Calculated properties

We ran PET-MAD-S 1.6 (machine-learned potential) on NaLi3TiS4 (space group P-43m) and found that its formation energy from the elements is -1.53 eV per atom.

When Hf$_3$ZrPd$_6$Ag$_2$ (space group I4mm, #107) is calculated with PBEsol, the formation energy from the elements is -0.67 eV per atom.

When LaNbSe$_4$ (space group P2/c, #13) is calculated with r²SCAN+D3(BJ) (remark: doubtful: it includes the strain energy of another functional's geometry), the formation energy from the elements is -1.41 eV per atom.

We ran HSE06 on MgCd2Sb2 (space group P-3m1) (remark: doubtful: it includes the strain energy of another functional's geometry) and found that its formation energy from the elements is -0.19 eV per atom.

We ran LDA on RbAgO2 (space group C2/c) and found that its formation energy from the elements is -0.93 eV per atom.

When La₂PtNiN (space group P4/mmm) is calculated with r2SCAN, the formation energy from the elements is -1.03 eV per atom.

When ScAuS$_2$ (space group P3m1, #156) is calculated with PBEsol, the formation energy from the elements is -1.10 eV per atom.

When CuAu-ordered copper indium sulfide is calculated with PET-MAD-S 1.6+D3(BJ) (machine-learned potential), the formation energy from the elements is -0.69 eV per atom. When CuInS2 (I-42d) is measured, the formation enthalpy is -222 kJ/mol, or -0.574 eV per atom (give or take 0.034, from 902 to 1,110 K, by Knudsen-cell mass spectrometry).

When gallium(III) oxide (space group R3m, #160) is calculated with RPA@r²SCAN, the formation energy from the elements is -2.06 eV per atom. In experiments on Ga2O3 (β, monoclinic, C2/m), the formation enthalpy is -1089.1 kJ/mol, or -2.2576 eV/atom.

When HfTi$_4$ZrN$_6$ (space group P4/mmm, #123) is calculated with mBEEF (remark: doubtful: it includes the strain energy of another functional's geometry), the formation energy from the elements is -1.80 eV per atom.

We ran LDA on Sr$_2$AsCl (space group R$\bar{3}$m, #166) and found that its formation energy from the elements is -1.79 eV per atom.

We ran r2SCAN on Cu$_2$HfP$_2$ (space group P$\bar{3}$m1, #164) and found that its formation energy from the elements is -0.71 eV per atom.

When Hf$_2$PtTe$_6$ (space group P$\bar{3}$m1, #164) is calculated with SCAN (remark: doubtful: it includes the strain energy of another functional's geometry), the formation energy from the elements is -0.77 eV per atom.

We ran r2SCAN on HfRh$_2$Cu (space group Fm$\bar{3}$m, #225) and found that its formation energy from the elements is -0.64 eV per atom.

We ran MS-PBEl on RbCd4P2As (space group R-3m) and found that its formation energy from the elements is -0.20 eV per atom.

We ran r2SCAN on TaNbC$_2$ (space group Pmmn, #59) and found that its formation energy from the elements is -0.72 eV per atom.

We ran PET-OMat-S (machine-learned potential) on In$_3$GaS$_2$Te$_4$ (space group P1, #1) and found that its formation energy from the elements is -0.40 eV per atom.

We ran PET-MAD-S 1.6 (machine-learned potential) on HgTl$_2$Cl$_2$ (space group I4/mmm, #139) and found that its formation energy from the elements is -0.85 eV per atom.

When PdCu$_2$Al (space group P4/mmm, #123) is calculated with LDA, the formation energy from the elements is -0.43 eV per atom.

We ran PBEsol on Ta$_3$MoC$_4$ (space group Pmmm, #47) and found that its formation energy from the elements is -0.49 eV per atom.

We ran r2SCAN on W$_2$MnCr$_3$ (space group Amm2, #38) and found that its formation energy from the elements is 0.29 eV per atom.

When barium tungstate (space group I4$_1$/amd, #141) is calculated with r2SCAN, the formation energy from the elements is -2.84 eV per atom. As measured, BaWO4 (I41/a) has a formation enthalpy of -407.7 kcal/mol, or -2.947 eV/atom (298 K).

When V2C (space group P-31m) is calculated with HSE06 (remark: doubtful: it includes the strain energy of another functional's geometry), the formation energy from the elements is -0.64 eV per atom. In experiments on V2C (phase not stated), the formation enthalpy is -147.5 kJ/mol (298 K).

When calcium trisulfide (space group Aea2, #41) is calculated with PBEsol, the formation energy from the elements is -1.04 eV per atom.